DFT results

LiAlGeO4 (R3) (start: r²SCAN) was studied in GW (G₀W₀@r2SCAN), where its computed band gap equals 7.5 eV. Rb2SnH6 (Fm-3m) was studied in hybrid DFT (HSE06), where its computed band gap equals 2.4 eV. K2PdSe2 (Immm) was studied in DFT-PBE, where its computed band gap equals 0.8 eV. Within DFT-PBE, CeYAl2O6 (Pmc21) is found to have a computed band gap of 0.1 eV. Within r2SCAN+D4, S3O5F6 (P1) is found to have a computed band gap of 4.2 eV. Within r2SCAN+rVV10, CuGaI4 (I-4) is found to have a computed band gap of 1.9 eV. Pb2ThF8 (P4/mmm) was studied in hybrid DFT (HSE06), where its computed band gap equals 5.6 eV. Cs3SrAlSn3 (Cmc2_1) was studied in hybrid DFT (HSE06), where its computed band gap equals 1.1 eV. Ca2Pt9B4 (P-6m2) was studied in DFT (r2SCAN), where its computed band gap equals 0.0 eV. Within hybrid DFT (HSE06), Cs2HgSnTe4 (I-42m) is found to have a computed band gap of 1.4 eV. Li2PdO2 (Immm) was studied in hybrid DFT (HSE06), where its computed band gap equals 3.2 eV. Within DFT-PBE, Er2Pt2Sn (P4/mbm) (remark: 4f levels left out) is found to have a computed band gap of 0.0 eV. Within DFT (r2SCAN), NaLaTi2O6 (P4mm) is found to have a computed band gap of 2.5 eV. Ba2BC2N2(CN) (P2_1/m) was studied in DFT (r2SCAN), where its computed band gap equals 2.0 eV. Within DFT-PBE, CuSbF8 (Cmme) is found to have a computed band gap of 0.8 eV. Sr3Sn2O7 (Cmcm) was studied in hybrid DFT (HSE06), where its computed band gap equals 4.1 eV. MnRh2 (Pnma) was studied in DFT (r2SCAN), where its computed band gap equals 0.0 eV. Within hybrid DFT (HSE06), Ba2Mn3As4 (Amm2) is found to have a computed band gap of 0.6 eV. Within evGW0, MgMoO4 (P3_121) is found to have a computed band gap of 8.2 eV. Experiment gives MgMoO4 (C2/m) an optical gap of 4.97 eV (the energy at which the edge's Urbach tails converge, from 100 to 500 K, by optical absorption, on a single crystal). cubic LaCoO3 was studied in DFT (r2SCAN), where its computed band gap equals 0.1 eV. Experimentally, LaCoO3 (rhombohedral distorted perovskite, R-3c) has a band gap of 0.6 eV. CuZnPS4 (I-4) was studied in hybrid DFT (HSE06), where its computed band gap equals 3.1 eV. Within DFT (r2SCAN), trirutile ZnSb2O6 is found to have a computed band gap of 1.6 eV. In the lab, it shows a band gap of 3.31 eV (single crystal, 295 K, UV-vis absorption edge). Within hybrid DFT (HSE06), CuTa(BO3)2 (P-1) is found to have a computed band gap of 3.3 eV. Within hybrid DFT (HSE06), ThOTe (P4/nmm) is found to have a computed band gap of 0.9 eV. In the lab, ThOTe (P4/nmm) shows an optical gap of 1.45 eV (at an unstated temperature, by optical absorption, on a single crystal). V3O5F (Pm) was studied in r2SCAN+U+rVV10, where its computed band gap equals 0.5 eV. CaCdS2 (P4/mmm) was studied in hybrid DFT (HSE06), where its computed band gap equals 1.1 eV. SrZn2N2 (P-3m1) was studied in hybrid DFT (HSE06), where its computed band gap equals 1.7 eV. Measurements on it find a band gap of 1.6 eV (powder). anti-Ruddlesden-Popper Ba4Sb2O was studied in DD-r2SCANH with spin-orbit coupling, where its computed band gap equals 1.2 eV. Within hybrid DFT (HSE06), BiCl3 (P2_1/m) is found to have a computed band gap of 4.0 eV. Within DFT-PBE, Cs2SeS2 (Cmc2_1) is found to have a computed band gap of 1.1 eV. Bi2O2S (Amm2) was studied in r2SCAN+rVV10, where its computed band gap equals 1.5 eV. Within PBE0, KBiF6 (Fm-3m) is found to have a computed band gap of 6.7 eV.